## α-P4S3 (#62)
HSEsol results
enthalpy of formation: -0.15 eV atom⁻¹
expt.: formation enthalpy -224.6 kJ/mol (298 K)

## Zr2Ag (I4/mmm)
PBE0 results
enthalpy of formation: -0.12 eV atom⁻¹

## BaMgF4 (Cmc21)
PBE+D3 results
enthalpy of formation: -3.76 eV atom⁻¹

## δ-TaN (Fm-3m)
r2SCANh results
enthalpy of formation: -0.95 eV atom⁻¹
expt.: TaN (phase not stated): formation enthalpy -252 kJ/mol (298 K)

## CrC6O6 (#62)
LAK results
enthalpy of formation: -0.74 eV atom⁻¹

## B2 TlBr
r2SCAN meta-GGA results
enthalpy of formation: -0.97 eV atom⁻¹
expt.: formation enthalpy -173.2 kJ/mol (298.15 K)

## Cs2Hg6S7 (#102)
revPBE results
enthalpy of formation: -0.31 eV atom⁻¹

## AuBe5-type ZrNi5 (F-43m)
rev-vdW-DF2 results
enthalpy of formation: -0.35 eV atom⁻¹
expt.: formation enthalpy -209.9 kJ/mol, or -0.3625 eV/atom (powder, calorimetry)

## WB4 (#194)
r2SCANh results
enthalpy of formation: -0.24 eV atom⁻¹

## NdAlGe (#109)
AM05 results
enthalpy of formation: -0.70 eV atom⁻¹

## Zr2SnC MAX phase (P63/mmc)
vdW-DF-cx results
enthalpy of formation: -0.90 eV atom⁻¹

## Cr2N (#162)
optB86b-vdW results
enthalpy of formation: -0.51 eV atom⁻¹
expt.: formation enthalpy -0.364 eV/atom (298 K)

## CsCuZrS3 (Cmcm)
vdW-DF-cx results
enthalpy of formation: -1.39 eV atom⁻¹

## Ca10Ge16B6O51 (Pba2)
DFT (PBE) results
enthalpy of formation: -2.21 eV atom⁻¹

## zinc-blende InAs (F-43m)
LAK results
enthalpy of formation: -0.45 eV atom⁻¹
expt.: formation enthalpy -60 kJ/mol (298 K, thermochemical tables)

## Be3Al2Si6O18 (#192)
LAK results
enthalpy of formation: -3.06 eV atom⁻¹
expt.: formation enthalpy -9007 kJ/mol (beryl, 298 K)

## NaSmP2S6 (#14)
DFT-LDA results
enthalpy of formation: -0.98 eV atom⁻¹

## Cu2NiSn (#225)
r2SCAN0 results
enthalpy of formation: 0.07 eV atom⁻¹
expt.: Cu2NiSn (alloy, Fm-3m): formation enthalpy -56.39 kJ/mol (298 K, tin solution drop calorimetry)

## Heusler Ru2MnGe
DFT (PBE) results
enthalpy of formation: -0.24 eV atom⁻¹

## YNiAl2 (#63)
BEEF-vdW results
enthalpy of formation: -0.65 eV atom⁻¹

## Dy4GaSbS9 (Aea2)
optB88-vdW results
enthalpy of formation: -1.70 eV atom⁻¹

## rhodochrosite (MnCO3) (R-3c)
SCAN results
enthalpy of formation: -1.74 eV atom⁻¹
expt.: formation enthalpy -212 kcal/mol (298 K)

## MnV2O4 (#227)
PBE+D3 results
remark: D3 may have made this false
enthalpy of formation: -2.06 eV atom⁻¹

## RbSn2Br5 (#140)
MS2 results
enthalpy of formation: -1.10 eV atom⁻¹